DFT results

[DFT-LDA] VZr₂HfN₄ (Pmm2, No. 25): DOS within ~0.2 eV of EF = 0.478 states/eV per atom, max. atomic spin moment ms = 0.036 μB
[PET-MAD-S 1.6 (machine-learned potential)] Pd (Fm-3m, No. 225): volume = 14.9 Å3/atom; vs measured: volume = 14.71 Å³/atom (diffraction)
[GGA-PBEsol] Ti₂ScKO₆ (I-42m, No. 121): softest optical mode frequency at q = 0 (negative if unstable) = -219.7 cm^-1, average high-frequency dielectric constant = 6.783, directionally averaged long-wavelength refractive index = 2.604, linear birefringence (e-ray index minus o-ray index) = 0.099
[GGA-PBEsol] cubic perovskite ZrBaO₃, +1.2% [001] uniaxial strain: crystal density = 6.196 g/cm3, average nearest-neighbor distance = 2.269 Å, minimum distance from Zr to its nearest neighbors = 2.090 Å, longest Zr bond length in the first coordination shell = 2.120 Å, mean transverse normal strain = -0.241 %; vs measured: unstrained ZrBaO3 (cubic, Pm-3m): density = 6.26 g/cm³ (theoretical (X-ray) density)
[r2SCAN meta-GGA] FeSeO₄ (Cmcm, No. 63) (remark: not the ground state): magnetization M = 0.67 Bohr magnetons per atom
[r2SCAN+rVV10] 2H-WS2 (P63/mmc): unit cell dimension a = 3.170 Å, unit-cell parameter c = 12.49 Å, crystal density = 7.575 g/cm3, average nearest-neighbor distance = 2.407 Å; vs measured: a = 3.154 Å (2H), density = 7.6 g/cm³ (hexagonal, 298 K)
[GGA-PBE] wurtzite ZnTe (P63mc), +1% biaxial strain in the (0001) plane, other dimensions held (remark: doubtful): static dielectric constant = 11.9; vs measured: unstrained ZnTe (F-43m): static permittivity = 10
[GGA-PBE] cubic SnSrO₃ (Pm-3m, No. 221), -2% [111] uniaxial strain: reciprocal of the direction-averaged inverse hole effective mass = 1.019 m_e, E(ε) − E(0) = 3.778 meV/atom, uniaxial tensile stress (negative in compression) = -4.204 GPa
[GGA-PBEsol] AlTa₈ZrC₆ (P-6m2, No. 187): volume = 13.0 Å3/atom
[GGA-PBEsol] tetragonal ZrO₂ (remark: without LO-TO splitting): highest Γ-point phonon frequency = 642 cm^-1; vs measured: highest zone-centre phonon = 648 cm⁻¹ (tetragonal, powder, Raman spectroscopy)
[GGA-PBEsol] NbSSe, sheet: softest optical mode frequency at q = 0 (negative if unstable) = 159.8 cm^-1
[GGA-PBEsol] TaSbO₅ (Amm2, No. 38), -2.4% [010] uniaxial strain: volume = 13.6 Å3/atom
[AM05] Al₂NP (R-3m, No. 166), -0.75% [1-100] uniaxial strain: theoretical bandgap energy = 0.00 eV
[HSE06@PBE] Sb₂WO₆ (Aea2, No. 41), (010) biaxial strain, ε = +3%: theoretical Eg (direct) = 2.935 eV; vs measured: Sb2WO6 (P-1): band gap = 2.38 eV (nanostructure, UV-vis absorption edge of a suspension)
[PBE+D3(BJ)] InCuO₂ (P4mm, No. 99), using the CuGaO₂ cell parameters: DOS within ~0.2 eV of EF = 0.321 states/eV per atom, mean carrier speed at the Fermi energy = 5.379 10⁵ m/s
[r2SCAN meta-GGA] Tl₃AsO₃ (R3m, No. 160): crystal density = 8.307 g/cm3, average nearest-neighbor distance = 2.131 Å, unit cell dimension a = 8.805 Å, unit-cell parameter c = 6.574 Å, average O-site bond length (first coordination sphere) = 1.789 Å
[SevenNet-l3i5 (machine-learned potential)] ordered RuNi₃Ge₀.₅Si₁.₅ (Pm, No. 6): E_f = -0.46 eV atom⁻¹
[SevenNet-0 (machine-learned potential)] NiCoGeSi (Pmm2, No. 25), (100) biaxial strain, ε = -2%: E(ε) − E(0) = 5.911 meV/atom, mean biaxial stress (tension positive) = -3.744 GPa
[GGA-PBE] Nb₂TaNa₃O₉ (P-3m1, No. 164): volume = 12.6 Å3/atom
[GGA-PBE] rock-salt SnSe, +1.5% [001] uniaxial strain: volume = 28.1 Å3/atom; vs measured: unstrained SnSe (Fm-3m): volume = 27.27 Å³/atom (diffraction)
[rev-vdW-DF2] HgAsNI2 (Amm2): theoretical Eg (direct) = 1.243 eV
[PBE+D3(BJ)] CuPt-ordered In₀.₅Ga₀.₅Sb (R3m, No. 160), at 4 GPa (remark: without LO-TO splitting): highest Γ-point phonon frequency = 227 cm^-1
[GGA-PBE] simple cubic Bi: unit cell dimension a = 3.275 Å, crystal density = 9.876 g/cm3, average nearest-neighbor distance = 3.275 Å; vs measured: Bi (native bismuth, R-3m): density = 9.8 g/cm³
[MACE-MPA-0 (machine-learned potential)] Y2CrMnO6 (P-6m2): volume = 13.0 Å3/atom